First-principles data

r²SCAN predicts that MnOsAl (P4/nmm, tetragonal) has a calculated electronic band gap of 0.0 eV.
r²SCAN gives HfMo₃S₅Te₃ (P3m1, trigonal) a density of states within about 0.4 eV of the Fermi energy of 0.204 states/eV per atom, a spin polarisation in the vicinity of the Fermi level of 26.46 % and a maximum spin magnetic moment on a single atom of 0.259 μB.
SevenNet-0+D3(BJ) (machine-learned potential) gives MgGa₂Se₃Te (P1, triclinic) a G_H of 16.42 GPa, a Young's modulus (Voigt–Reuss–Hill average) of 43.36 GPa, a Poisson's ratio (Hill) of 0.320, a speed of sound (longitudinal, polycrystalline) of 3.587 km/s, a transverse wave speed c_T in a polycrystalline solid of 1.846 km/s and a Debye temperature from elastic wave velocities of 207.8 K.
HSE06 gives CsZnAs (Cmcm, orthorhombic) a calculated electronic band gap of 1.0 eV.
PBEsol gives ordered Ga₀.₅Al₀.₅N (P2/m, monoclinic) a minimum optical phonon frequency ω_min at the Γ point (imaginary modes negative) of 152.4 cm⁻¹, a mean κ_lat (T = 300 K) of 15.21 W/(m·K) and a mean κ_lat of the monoisotopic crystal at T = 300 K of 15.28 W/(m·K).
rVV10 predicts that Zr₃S₄Te₂ (P3̄m1, trigonal) (+1% biaxial strain in the (0001) plane) has a minimum optical phonon frequency ω_min at the Γ point (imaginary modes negative) of 19.09 cm⁻¹.
MACE-MPA-0 (machine-learned potential) gives Ta₃PtN (Pmmm, orthorhombic) a volume per atom of 15 Å³ per atom.
PET-MAD-S 1.6 (machine-learned potential) predicts that BaAg₂SiS₂Te₂ (C2, monoclinic) has a volume per atom of 28 Å³ per atom.
r²SCAN gives AgBiOTe (P4/nmm) (+0.75% shear strain between [001] and [110]) a minimum optical phonon frequency ω_min at the Γ point (imaginary modes negative) of 11.88 cm⁻¹.
r²SCAN predicts that Ag2Al2STeSe2 (C2) (+0.5% biaxial strain in the (001) plane) has an a-axis lattice constant of 12.46 angstrom, a b-axis length of 6.038 angstrom, a c-axis length of 6.028 angstrom, a density ρ of 4.835 g/cm3, a mean NN distance of 2.419 angstrom and a shortest Ag–neighbor distance in the first coordination shell of 2.550 angstrom.
BEEF-vdW predicts that TaNbAl6 (P4/mmm) has a volume per atom of 17 Å³ per atom.
r²SCAN gives ScCo4Zn (F-43m) (+1.5% uniaxial strain along [111]) (remark: without LO-TO splitting) a highest Γ-point phonon frequency of 352 cm⁻¹.
HSE06 predicts that NiRhAl₂ (P4/mmm, tetragonal) has a volume per atom of 13 Å³ per atom.
MACE-MPA-0 (machine-learned potential) predicts that TiAlSe (P4/nmm, tetragonal) (on the lattice of ZrAlSe) has a minimum optical phonon frequency ω_min at the Γ point (imaginary modes negative) of 101.2 cm⁻¹.
MACE-MPA-0 (machine-learned potential) gives Ba₂Cu₂HfSe₄S (Cm, monoclinic) an incompressibility of 45 GPa.
LDA gives LiN3 (I4/mcm) an average high-frequency dielectric constant of 3.377, an isotropically averaged refractive index n(λ → ∞) of 1.838, a linear birefringence (e-ray index minus o-ray index) of -0.402 and a minimum optical phonon frequency ω_min at the Γ point (imaginary modes negative) of -84.14 cm⁻¹.
Experimentally, CuInS2 (I-42d) has a highest zone-centre phonon of 328 cm⁻¹ (infrared spectroscopy). PET-OMAD-S+D3(BJ) (machine-learned potential) predicts that roquesite (CuInS₂) (remark: without LO-TO splitting) has a highest Γ-point phonon frequency of 332 cm⁻¹.
PBEsol+D3(BJ) gives Cd4S2SeTe (I-42m) a calculated E_g^dir of 0.559 eV.
MS-B86bl gives ZnCd₂C₃N₆ (C2/m, monoclinic) (remark: doubtful) an electron effective mass of 0.67 m_0.
PBEsol gives CaPd₂P₄ (I4/mmm, tetragonal) a volume per atom of 19 Å³ per atom.
r2SCAN+rVV10 gives InGaTe₃ (Cmc2₁, orthorhombic) (+1.5% uniaxial strain along [100]) a volume per atom of 32 Å³ per atom.
r2SCAN+rVV10+SOC gives Hf₃Ti₃Mo₂WCu₃ (Imm2, orthorhombic) (remark: doubtful: it includes the strain energy of another functional's geometry) an E_f of 0.0 eV/atom.
HSE06 predicts that IrCuAl₂ (Fm3̄m, cubic) has a density of states within about 0.2 eV of the Fermi energy of 0.294 states/eV per atom, an average Fermi velocity of 10.03 10⁵ m/s, a G_H of 57.47 GPa, a Young's modulus (Voigt–Reuss–Hill average) of 156.1 GPa, a C11 of 209.9 GPa and a C12 of 169.2 GPa.
r2SCAN+D3(BJ)-ATM predicts that Sr₂LaNbO₆ (Fm3̄m, cubic) has a volume per atom of 16 Å³ per atom.
r²SCAN gives Nb₈Hf (I4/mmm, tetragonal) (on the lattice of Nb8V) a calculated electronic band gap of 0.0 eV.
PBEsol predicts that Ca₄Sn₃As₅ (Cm, monoclinic) has a volume per atom of 24 Å³ per atom.
PBEsol gives Ga3AlSbN3 (Pm) an incompressibility of 65 GPa.
PBEsol predicts that Ti2Pt2SnSi (R3m) has an incompressibility of 163 GPa.
HSE06 gives Ni5Pd3Ag2 (C2) (remark: doubtful: the cell isn't fully relaxed) a calculated electronic band gap of 0.0 eV.
r²SCAN gives L12 TiIr₃ (+1% biaxial strain in the (111) plane) a density of states within about 0.2 eV of the Fermi energy of 0.667 states/eV per atom, an average Fermi velocity of 4.804 10⁵ m/s, an energy difference ΔE with respect to the unstrained lattice of 6.346 meV per atom and a half-trace of the in-plane stress tensor (compression negative) of 6.897 GPa.
r²SCAN gives Mo₂RuAl (P4mm, tetragonal) a density ρ of 9.002 g/cm3, a mean NN distance of 2.616 angstrom, an a-axis lattice constant of 3.120 angstrom, a c-axis length of 6.061 angstrom and an average of the 14 shortest interatomic distances from the Al site of 2.851 angstrom.
SCAN+rVV10 gives TiIrGe (P6₃/mmc, hexagonal) an E_f of -0.9 eV/atom.